Simulation summary

cubic GeHfNi (F-43m, #216) was studied in PBEsol, where its computed Eg equals 0.59 eV.

Within SevenNet-l3i5 (machine-learned potential), orthorhombic ordered Sn0.5Ge0.5Se0.5Te0.5 (Amm2, #38) (-0.75% biaxial strain in the (001) plane) is found to have a volume of 28.0 Å³ per atom.

Within PBE+D3(BJ), monoclinic ordered MoSe0.75Te1.25 (Pm, #6) (+2% biaxial strain in the (001) plane) is found to have an electronic density of states near the Fermi level (within about 0.4 eV) of 0.369 states/eV per atom, a ΔE vs. the undeformed cell of 8.689 meV per atom and a mean in-plane stress σ∥ (positive = tensile) of 3.009 GPa.

Within CHGNet 0.3.0 (machine-learned potential), eta-Fe5Si3 (+2% biaxial strain in the (0001) plane) is found to have a ΔE vs. the undeformed cell of 6.269 meV per atom and a mean in-plane stress σ∥ (positive = tensile) of 4.641 GPa.

Within PET-OMAD-S (machine-learned potential), hexagonal ordered In0.75Ga0.25N (P6_3mc, #186) is found to have a formation enthalpy of -0.15 eV atom⁻¹.

tetragonal AlAs3In2 (I-4m2, #119) was studied in MACE-MPA-0 (machine-learned potential), where its softest optical mode frequency at q = 0 (negative if unstable) equals 56.53 cm⁻¹.

ZnGa2S4 (Fd-3m) was studied in HSE06, where its computed Eg equals 2.29 eV.

lonsdaleite (C) (P63/mmc) (-0.8% biaxial strain in the (0001) plane) was studied in r2SCAN, where its volume equals 5.6 Å³ per atom. Experimentally, unstrained C (P63/mmc) has a volume of 5.56 Å³/atom (diffraction).

Within rev-vdW-DF2, NTi is found to have a second-order elastic constant C44 of 166.3 GPa, a ν (Hill average) of 0.224, a polycrystalline longitudinal sound velocity of 10.05 km/s, a transverse acoustic velocity vT in polycrystalline form of 5.990 km/s and a Debye temperature derived from elastic moduli of 933.2 K. In experiments on it, the C44 is 163 GPa (cubic), the Poisson's ratio is 0.25, the longitudinal speed of sound is 9.4 km/s (Brillouin scattering), the transverse speed of sound is 5.72 km/s (Brillouin scattering) and the Debye temperature is 636 K (B1, calorimetric, computed per mole of metal atoms, not per mole of all atoms, low-temperature specific heat).

triclinic SSe5 (P1, #1) (-2% uniaxial strain along [001]) was studied in LDA, where its electron effective mass equals 0.10 mₑ.

Within GW (G₀W₀@PBEsol), tetragonal ordered Hf0.5Zr0.5O2 (P-4m2, #115) (+1.12% shear strain between [110] and [001]) is found to have a computed Eg of 5.95 eV.

Within PBEsol, trigonal AlAs2Ga5P4 (P3m1, #156) (+0.8% uniaxial strain along [11-20]) is found to have a computed Eg of 0.37 eV.